Compound  Symmetry  Functional  Remark  Result  expt.
Ni$_{5}$RhZn$_{6}$  Cmmm  DFT-r2SCAN  -  energy of formation -0.29 eV per atom  -
C15 Fe$_{2}$Ti  -  DFT-r2SCAN  -  site moments (Ti) -1.05 μB; site moments (Fe) 2.49 μB  Fe2Ti (P63/mmc): ordered moment = 1.4 μB (for Fe, the largest, on the 6h site, at 4 K)
AlGeY  Cmcm  DFT-r2SCAN  -  volume 20.3 Å³ per atom  volume = 20.31 Å³/atom (diffraction)
Am$_{3}$Bi  P6$_{3}$/mmc  r2SCAN+rVV10  -  field gradient Vzz (Bi) 2.80 ×10²¹ V/m²; field gradient's asymmetry (Bi) 0.00; quadrupole coupling size (Bi) 28.6 MHz; highest NQR line (Bi) 4.77 MHz  -
Rb2Pb2Se2S  C2/m  r2SCAN shifted to the HSE06 gap + spin-orbit coupling  -  calculated onset above band gap 0.33 eV; onset of direct absorption at 10 per μm 1.99 eV; direct absorption at 589 nm 19 per μm; efficiency of an ideal solar cell 0.5 μm thick by direct absorption 23.1 %  -
Ag$_{3}$Al$_{8}$Y$_{3}$  Immm  DFT-r2SCAN  -  mean Bader basin volume (Y) 16.6 Å³; mean Bader basin volume (Ag) 23.8 Å³; mean Bader basin volume (Al) 18.7 Å³  -
Al$_{2}$Ga$_{2}$LaSc  P-3m1  DFT-r2SCAN  -  electrons per atom (filled shells, La 5d) 2.4; band centre from the Fermi level (filled shells, La 5d) -1.90 eV; electrons per atom (filled shells, La 4f) 0.1; band centre from the Fermi level (filled shells, La 4f) -1.60 eV; electrons per atom (filled shells, Sc 3d) 1.9; band centre from the Fermi level (filled shells, Sc 3d) -2.04 eV  -
Ge$_{2}$In$_{3}$RuY$_{3}$  P-62m  DFT-r2SCAN  -  plasma frequency 1.99 eV; rms Fermi velocity 3.47 ×10⁵ m/s; resistivity times mean free path 47.1 ×10⁻¹⁶ Ω m²; lowest plasma frequency 1.74 eV; highest plasma frequency 2.41 eV; resistivity times mean free path along best axis 32.1 ×10⁻¹⁶ Ω m²  -
HNdO  P4/nmm  DFT-HSE06  4f levels left out  calculated band gap 3.00 eV  -
LuTe$_{2}$Tl  R-3m  r2SCAN+rVV10  -  field gradient Vzz (Te) 3.44 ×10²¹ V/m²; field gradient's asymmetry (Te) 0.00  -
Cu$_{2}$Se$_{3}$  Fdd2  DFT-r2SCAN  -  plasma frequency 2.72 eV; rms Fermi velocity 4.17 ×10⁵ m/s; resistivity times mean free path 30.1 ×10⁻¹⁶ Ω m²; lowest plasma frequency 1.60 eV; highest plasma frequency 3.72 eV; resistivity times mean free path along best axis 18.2 ×10⁻¹⁶ Ω m²  -
AlCaF$_{5}$  Immm  DFT-r2SCAN  -  gap slope with pressure 56.8 meV/GPa; calculated gap slope with log volume -5.03 eV; calculated least direct gap slope with log volume -4.82 eV; hydrostatic bulk modulus 88.6 GPa  -
IrO$_{6}$PdSr  P-31c  DFT-r2SCAN  -  electrons per atom (filled shells, Pd 4d) 7.8; band centre from the valence band top (filled shells, Pd 4d) -4.04 eV; electrons per atom (filled shells, Ir 5d) 6.1; band centre from the valence band top (filled shells, Ir 5d) -4.89 eV; electrons per atom (filled shells, O 2p) 4.9; band centre from the valence band top (filled shells, O 2p) -3.29 eV  -
AtO$_{6}$Ra$_{2}$Rb  R-3  DFT-r2SCAN  -  distance to the next valence band 0.13 eV  -
GaIn$_{5}$Sn$_{4}$  P4/mmm  DFT-r2SCAN  -  colour CIELAB (L*) 94; colour CIELAB (a*) 3; colour CIELAB (b*) -2; colour CIELAB (C*) 4  -
Nb$_{2}$O$_{7}$Ti  Cm  DFT-r2SCAN  -  mean electron mass 0.91 electron masses  -
Ce$_{2}$LaS$_{4}$Y  P2/m  DFT-r2SCAN  -  mean Bader basin volume (La) 21.9 Å³; mean Bader basin volume (Ce) 21.8 Å³; mean Bader basin volume (Y) 15.8 Å³; mean Bader basin volume (S) 27.4 Å³  -
Ba$_{2}$N$_{3}$V  Cmce  DFT-r2SCAN  -  hole mass (along a) 1.5 m_e; hole mass (along c) 2.1 m_e; hole mass (along b) 2.2 m_e  -
Bi$_{4}$Pt$_{2}$Sr$_{3}$  C2/m  r2SCAN+rVV10  -  resistivity times mean free path along worst axis 86.6 ×10⁻¹⁶ Ω m²  -
Au$_{3}$Ga$_{4}$La  P4/mmm  DFT-r2SCAN  -  elastic constant (C11) 134 GPa; elastic constant (C12) 65.3 GPa; elastic constant (C13) 86.7 GPa; elastic constant (C33) 119 GPa; elastic constant (C44) 28.9 GPa; elastic constant (C66) 16.2 GPa  -
Ca$_{2}$LaMoO$_{6}$  P2$_{1}$/c  r2SCAN+U shifted to the HSE06 gap  -  calculated onset above band gap 0.58 eV; onset of direct absorption at 10 per μm 2.07 eV; direct absorption at 589 nm 8.8 per μm; efficiency of an ideal solar cell 0.5 μm thick by direct absorption 8.5 %  -
Au$_{2}$NbPd$_{2}$  C2/m  DFT-r2SCAN  -  mean Bader basin volume (Nb) 12.8 Å³; mean Bader basin volume (Pd) 15.9 Å³; mean Bader basin volume (Au) 18.1 Å³  -
Ba$_{2}$In$_{3}$Sn$_{4}$  Cmce  DFT-r2SCAN  -  electrons per atom (filled shells, Sn 5s) 1.5; band centre from the Fermi level (filled shells, Sn 5s) -6.86 eV; electrons per atom (filled shells, Sn 5p) 2.9; band centre from the Fermi level (filled shells, Sn 5p) -2.22 eV  -
Mg$_{6}$Pd$_{5}$Pt  Cmmm  DFT-r2SCAN  -  interband ε2 (0.5 eV) 63; interband ε2 (0.75 eV) 26; interband ε2 (1 eV) 15; interband ε2 (1.25 eV) 10; interband ε2 (1.5 eV) 9.0; interband ε2 (2 eV) 9.4  -
CoIr2Te6  C2/m  DFT-r2SCAN  -  magnetisation 0.032 T; spin polarisation at Fermi level 13 %  -
orthorhombic FeGaO$_{3}$  -  r2SCAN+U  -  nearest neighbours (Ga–O) 1.82 Å; nearest neighbours (Fe–O) 1.88 Å  -
Au$_{8}$BiCa$_{3}$  R3m  DFT-r2SCAN  -  colour CIELAB (L*) 81; colour CIELAB (a*) 4; colour CIELAB (b*) 3; colour CIELAB (C*) 5  -
AlFePt$_{2}$  P4/mmm  DFT-r2SCAN  -  permittivity at 633 nm (ε1) -5.3; permittivity at 633 nm (ε2) 24  -
MnTe$_{3}$Y  P2$_{1}$/m  r2SCAN+rVV10  -  site moments (Y) 0.03 μB; site moments (Mn) 4.12 μB  -
Pt$_{3}$Sb  Cmmm  DFT-r2SCAN  -  field gradient Vzz (Sb) -4.65 ×10²¹ V/m²; field gradient's asymmetry (Sb) 0.19; quadrupole coupling size (Sb) 61.1 MHz; highest NQR line (Sb) 18.2 MHz  -
SrPt3Al5  Cmcm  DFT-r2SCAN  -  absorption of a small sphere in water (400 to 700 nm) 27 μm²/μm³; absorption of a small sphere in water (700 to 1350 nm) 4.2 μm²/μm³  -
Ra3RhO6  C2/m  DFT-r2SCAN  -  field gradient Vzz (Rh) -1.53 ×10²¹ V/m²; field gradient's asymmetry (Rh) 0.07  -